Simulation summary

crystal  symmetry  method  remark  result  observed
C12H6Cl4  C2/c  HSE06  -  calculated smallest valence-to-conduction band separation at the same k-point 4.00 eV; calculated energy gap including spin-orbit interaction 4.00 eV  -
tetragonal CrIrO6Zn  P4_2nm, tetragonal  HSE06  -  calculated smallest valence-to-conduction band separation at the same k-point 0.57 eV  -
trigonal Nb2O6Sr  P-31m, trigonal  HSE06  -  calculated smallest valence-to-conduction band separation at the same k-point 5.31 eV; calculated energy gap including spin-orbit interaction 5.28 eV  Nb2O6Sr (P21/c): band gap = 4.18 eV (powder, UV-vis diffuse reflectance absorption edge)
triclinic O8P2TlW  P-1, triclinic  HSE06  -  calculated smallest valence-to-conduction band separation at the same k-point 1.58 eV  -
AcCoRhO6  P312  HSE06  -  calculated smallest valence-to-conduction band separation at the same k-point 1.06 eV  -
trigonal SSe2TeW2  P3m1, trigonal  r2SCAN+rVV10  -  calculated smallest valence-to-conduction band separation at the same k-point 0.16 eV; calculated energy gap including spin-orbit interaction 0.00 eV  -
FrCmTe2  P63/mmc  HSE06  -  calculated smallest valence-to-conduction band separation at the same k-point 2.01 eV; calculated energy gap including spin-orbit interaction 1.75 eV  -
BaSeF  C2/m  GW (G0W0@r2SCAN)  -  calculated smallest valence-to-conduction band separation at the same k-point 4.07 eV; quasi-particle pole strength at the valence band top 0.80; renormalisation factor Z at the conduction-band minimum 0.81; calculated energy gap including spin-orbit interaction 4.00 eV; calculated direct gap Eg,dir with spin-orbit coupling included 4.05 eV  -
orthorhombic Ag2Cl3Rb  Immm, orthorhombic  HSE06  -  calculated smallest valence-to-conduction band separation at the same k-point 3.74 eV; calculated energy gap including spin-orbit interaction 2.79 eV  -
rhombohedral CrGaSe8Ti3  R3m, rhombohedral  HSE06  -  calculated smallest valence-to-conduction band separation at the same k-point 1.17 eV  -
AgPS3  C2/m  GW (G0W0@r2SCAN)  -  calculated smallest valence-to-conduction band separation at the same k-point 3.02 eV; quasi-particle pole strength at the valence band top 0.76; renormalisation factor Z at the conduction-band minimum 0.77; calculated energy gap including spin-orbit interaction 2.70 eV; calculated direct gap Eg,dir with spin-orbit coupling included 3.01 eV  -
Ca2Cu2SbAs  P-6m2  HSE06  -  calculated smallest valence-to-conduction band separation at the same k-point 0.60 eV; calculated energy gap including spin-orbit interaction 0.17 eV; calculated direct gap Eg,dir with spin-orbit coupling included 0.45 eV  -
monoclinic Ca2O8Tc3  C2/m, monoclinic  HSE06  -  calculated smallest valence-to-conduction band separation at the same k-point 3.15 eV  -
orthorhombic GaKRb2Sb2  Ibam, orthorhombic  r2SCAN+rVV10  -  calculated smallest valence-to-conduction band separation at the same k-point 1.13 eV; calculated energy gap including spin-orbit interaction 0.93 eV  -
As4Se2S3  C2/c  HSE06  -  calculated smallest valence-to-conduction band separation at the same k-point 1.56 eV; calculated energy gap including spin-orbit interaction 1.37 eV  -
monoclinic HoMo2O9Sb  C2/c, monoclinic  HSE06  4f levels left out  calculated smallest valence-to-conduction band separation at the same k-point 4.26 eV; calculated energy gap including spin-orbit interaction 4.21 eV; calculated direct gap Eg,dir with spin-orbit coupling included 4.26 eV  -
trigonal InO6TeY  P312, trigonal  r²SCAN  -  calculated smallest valence-to-conduction band separation at the same k-point 3.72 eV; calculated energy gap including spin-orbit interaction 3.50 eV  -
CsTlNiBr4  P21/m  HSE06  -  calculated smallest valence-to-conduction band separation at the same k-point 2.94 eV; calculated energy gap including spin-orbit interaction 2.87 eV  -
RbK2BN2  I4/mmm  HSE06  -  calculated smallest valence-to-conduction band separation at the same k-point 2.55 eV; calculated energy gap including spin-orbit interaction 2.54 eV  -
monoclinic CaF5Ni  P2_1/c, monoclinic  r2SCAN+U  -  calculated smallest valence-to-conduction band separation at the same k-point 1.66 eV  -
tetragonal CdMoO6U  P4_2nm, tetragonal  HSE06  -  calculated smallest valence-to-conduction band separation at the same k-point 1.61 eV  -
triclinic C16H10Fe4O12S4  P-1, triclinic  r2SCAN+rVV10  -  calculated smallest valence-to-conduction band separation at the same k-point 2.44 eV  -
tetragonal F2GdSe2Y  P4mm, tetragonal  r²SCAN  -  calculated smallest valence-to-conduction band separation at the same k-point 1.45 eV  -
monoclinic BiCrSe3  P2_1/m, monoclinic  HSE06  -  calculated smallest valence-to-conduction band separation at the same k-point 0.67 eV; calculated energy gap including spin-orbit interaction 0.54 eV  -
trigonal Cl6NaPbRb  P312, trigonal  HSE06  -  calculated smallest valence-to-conduction band separation at the same k-point 3.07 eV; calculated energy gap including spin-orbit interaction 3.01 eV; calculated direct gap Eg,dir with spin-orbit coupling included 3.06 eV  -
triclinic Ca2CuF8Pb  P-1, triclinic  HSE06  -  calculated smallest valence-to-conduction band separation at the same k-point 4.03 eV; calculated energy gap including spin-orbit interaction 3.91 eV  -
CaAg2SiTe4  I-42m  HSE06  -  calculated smallest valence-to-conduction band separation at the same k-point 2.04 eV; calculated energy gap including spin-orbit interaction 1.85 eV; calculated direct gap Eg,dir with spin-orbit coupling included 1.85 eV  -
Ag3SnP7  P21/m  HSE06  -  calculated smallest valence-to-conduction band separation at the same k-point 1.23 eV; calculated energy gap including spin-orbit interaction 1.09 eV; calculated direct gap Eg,dir with spin-orbit coupling included 1.22 eV  -
monoclinic Cu2S5Sr2Zr  C2/m, monoclinic  HSE06  -  calculated smallest valence-to-conduction band separation at the same k-point 1.14 eV; calculated energy gap including spin-orbit interaction 0.91 eV  -
tetragonal AsClZn2  I-42d, tetragonal  r²SCAN  -  calculated smallest valence-to-conduction band separation at the same k-point 1.90 eV  -
tetragonal NiS2Sr  P4/nmm, tetragonal  HSE06  -  calculated smallest valence-to-conduction band separation at the same k-point 0.27 eV  -
CaZnIrO5  C2/c  HSE06  -  calculated smallest valence-to-conduction band separation at the same k-point 1.57 eV  -